MgNi3Ga2 in P63/mmc, no. 194 by r2SCAN meta-GGA → shear modulus μ 69 GPa, E-modulus 177 GPa
NiMn2S4 in Imma, no. 74 by r2SCAN meta-GGA → shear modulus μ 31 GPa, E-modulus 83 GPa
Li2MgGeO4 in Pc by r2SCAN meta-GGA → shear modulus μ 46 GPa, E-modulus 117 GPa
Hf2Se3 in C2/m by r2SCAN meta-GGA → shear modulus μ 45 GPa, E-modulus 112 GPa
Li2CeAs2 in P-3m1 by r2SCAN meta-GGA → shear modulus μ 33 GPa, E-modulus 81 GPa
O'3-NaNiO2 in C2/m by r2SCAN meta-GGA → shear modulus μ 81 GPa, E-modulus 202 GPa
PtSiSb in Pbca, no. 61 by r²SCAN+rVV10 → shear modulus μ 88 GPa, E-modulus 218 GPa
Hf2AlB6 in P6/mmm, no. 191 by r2SCAN meta-GGA → shear modulus μ 163 GPa, E-modulus 395 GPa
tetragonal hafnium dioxide by r2SCAN meta-GGA → shear modulus μ 64 GPa, E-modulus 173 GPa [expt.: HfO2 (P21/c): shear modulus = 109.2 GPa (powder, sonic resonance at room temperature), Young's modulus = 283.6 GPa (powder, sonic resonance at room temperature)]
NbCoSn in F-43m by r2SCAN meta-GGA → shear modulus μ 86 GPa, E-modulus 220 GPa
Ti3Te2 in I4/mmm, no. 139 by r2SCAN meta-GGA → shear modulus μ 25 GPa, E-modulus 62 GPa
La2RhGe3 in P6/mmm, no. 191 by r2SCAN meta-GGA → shear modulus μ 51 GPa, E-modulus 129 GPa
loellingite iron diarsenide by r2SCAN meta-GGA → shear modulus μ 127 GPa, E-modulus 297 GPa
beta-lithium sulphate in P21/c, no. 14 by r2SCAN meta-GGA → shear modulus μ 18 GPa, E-modulus 48 GPa
antiperovskite Mg3PN by r2SCAN meta-GGA → shear modulus μ 85.9 GPa, E-modulus 200 GPa
Hf3ZrC2 in R-3m by r2SCAN meta-GGA → shear modulus μ 78 GPa, E-modulus 198 GPa